Simulation summary

formula, symmetry, case, theory, result, experiment
Cl2FGa, "Immm, orthorhombic", "wavelength: 193, thickness: 2000, diameter: 80, bias: 5, gap: HSE06, bands: semilocal", "HSE06, with r²SCAN's spin-orbit correction", calculated band gap energy E_g of the photodiode material 5.21 eV, -
CdHg3Te4, "P-43m, cubic", -, r²SCAN with spin-orbit coupling, band gap calculated with r2SCAN including spin-orbit coupling 0.00 eV, -
Rb2Re4Ru2Te11, "C2/c, monoclinic", -, r2SCAN, calculated minimum direct band gap 0.32 eV, -
AlB2Mn2 MAB phase (061) surface, "Cmmm, orthorhombic", -, PBEsol, work function φ 4.63 eV, -
KSrLa3Te10, I4mm, -, rev-vdW-DF2, formation energy from the elements -1.23 eV/atom, -
α-Zr (11-23) surface, -, -, r²SCAN+D4, specific surface energy 2.00 J/m², "Zr (α (hcp), P63/mmc): mean surface energy = 1.9 J/m²"
BCLi2, "P-6m2, hexagonal", -, r2SCAN, formation energy from the elements -0.32 eV/atom, -
CdNi, "Fd-3m, cubic", -, r2SCAN, formation energy from the elements -0.01 eV/atom, -
β-Ta, "P42/mnm, tetragonal", -, "r²SCAN, from the optical spectrum", free-carrier plasma energy 1.75 eV, "Ta (Im-3m): plasma energy = 7.2 eV (295 K, Drude fit)"
Te4Zr5, "I4/m, tetragonal", -, r2SCAN, modulus of rigidity 35 GPa; elastic modulus (E) 90 GPa, -
Co2SeSnTi2, "P-4m2, tetragonal", -, r2SCAN, K_0 152 GPa, -
Ge2N8Ti9, "P-3m1, trigonal", -, r2SCAN, modulus of rigidity 149 GPa; elastic modulus (E) 370 GPa, -
Pt5SbSe3, "Pc, monoclinic", -, r2SCAN, modulus of rigidity 44 GPa; elastic modulus (E) 120 GPa, -
F2OS (110) surface, "Pmn21, orthorhombic", -, r²SCAN+rVV10, specific surface energy 0.09 J/m², -
wurtsalt N2ZnZr, -, "temperature: 300, grain: 20, mass of: N, mass: 4.0", "Boltzmann equation in r²SCAN, with N's mass set to 4", "average lattice thermal conductivity at room temperature (BTE, r2SCAN) with the atomic mass of one element changed 9.74 W/m-K; largest principal value of the r2SCAN BTE lattice thermal conductivity tensor at room temperature with the mass of one element artificially altered 10.57 W/m-K; κ_lat along the lowest-conductivity axis (T = 300 K, BTE, r²SCAN, mass of one atomic species changed) 8.09 W/m-K; lattice thermal conductivity anisotropy κ_max/κ_min at room temperature with one element's mass changed (BTE, r2SCAN) 1.31; orientationally averaged lattice thermal conductivity κ_l at room temperature with monoisotopic elements and mass substitution on one species (Peierls–Boltzmann equation, r2SCAN) 10.15 W/m-K; mean relative phonon linewidth at room temperature (BTE, r2SCAN, one element's mass changed) 2.37 %", -
Al3Ga3Zn, "R3, rhombohedral", -, "r²SCAN, from the Fermi surface", mean intraband plasma frequency 10.64 eV, -